First-principles data

[HSE06] MgLa2SiO6 (I4/m): calculated minimum direct energy gap = 5.114 eV, direction-averaged hole mass mh (harmonic mean) = 1.409 mₑ
[PBEsol+D3(BJ)] ordered BeS0.5Se0.5 (P-4m2), ε_[110] = +1.6%, uniaxial: calculated minimum direct energy gap = 2.415 eV
[DD-PBE0+SOC] Ba2In2O5 (Ima2), -1% biaxial strain in the (001) plane: calculated minimum direct energy gap = 2.878 eV; vs expt.: Ba2In2O5 (Ima2): optical gap = 2.94 eV (at an unstated temperature, by diffuse reflectance spectroscopy, on a polycrystal)
[PBEsol] ordered Sr0.5Ca0.5SnO3 (Imm2): calculated minimum direct energy gap = 2.233 eV
[HSE06] ferroelectric lithium niobate (R3c), +0.5% (0001) biaxial strain: calculated minimum direct energy gap = 5.090 eV; vs expt.: unstrained LiNbO3 (R3c): smallest direct gap = 4.0 eV (single crystal, 298 K, direct transition)
[DD-RSH-CAM] AgAlSe2 (silver aluminum selenide) (P3m1), ε_[1-100] = +0.5%, uniaxial: calculated minimum direct energy gap = 2.031 eV; vs expt.: unstrained AgAlSe2 (I-42d): band gap = 2.55 eV
[DSH+SOC] AgOSeY (R-3m): calculated minimum direct energy gap = 1.971 eV
[PBEsol] La2MgO6Ti (R-3): calculated minimum direct energy gap = 3.345 eV
[HSE06+D3] SiH3Br (bromosilane) (Cmc2_1), under 2 GPa: calculated minimum direct energy gap = 5.986 eV
[TPSSh] AgBiF4 (P4/mmm): calculated minimum direct energy gap = 3.162 eV
[evGW0@r²SCAN] ordered NaMg0.5Hg0.5F3 (R3), ε_[1-100] = -0.5%, uniaxial: calculated minimum direct energy gap = 7.163 eV
[DSH] rutile SnO2 (P42/mnm), +2.4% uniaxial strain along [100], other dimensions held: calculated minimum direct energy gap = 3.827 eV; vs expt.: SnO2 (P42/mnm): band gap = 3.5 eV (n-type electrode)
[HSE06] SnPbGe3Si3 (Pm), +0.8% biaxial strain in the (001) plane: calculated minimum direct energy gap = 0.164 eV
[r²SCANh] C2SiTi (R3m), under 1.5 GPa: calculated minimum direct energy gap = 2.227 eV
[r²SCAN+D3(BJ)] 4H-germanium: calculated minimum direct energy gap = 0.313 eV
[MS-B86bl] CsCuC2 (P42/mmc), +1.5% uniaxial strain along [110]: calculated minimum direct energy gap = 2.019 eV
[HSE06] BaCa3CdTe5 (Cm), keeping the BaSrCa3Te5 lattice: calculated minimum direct energy gap = 2.210 eV
[HSE06] K2PbHfTe4 (P2/m), at 1 GPa: calculated minimum direct energy gap = 0.939 eV
[HSE12+SOC] ordered CuIn0.5Al0.5Te2 (I-4): calculated minimum direct energy gap = 1.544 eV
[HSE06] BGaNP (Pmc2_1), -3.6% strain along the [100] axis, no transverse cell relaxation: calculated minimum direct energy gap = 1.478 eV
[LDA] Br6In2Pb (R3): calculated minimum direct energy gap = 1.670 eV
[AM05] Al2BaO7Sb2 (R32), ε_[11-20] = -1.2%, uniaxial: calculated minimum direct energy gap = 3.571 eV
[PBEsol] Sr2AlNbO6 (Fm-3m), +3% biaxial strain in the (111) plane: calculated minimum direct energy gap = 2.768 eV
[GW (G₀W₀@HSE06)] Ba2PbSe4Sr (P2/m): calculated minimum direct energy gap = 3.320 eV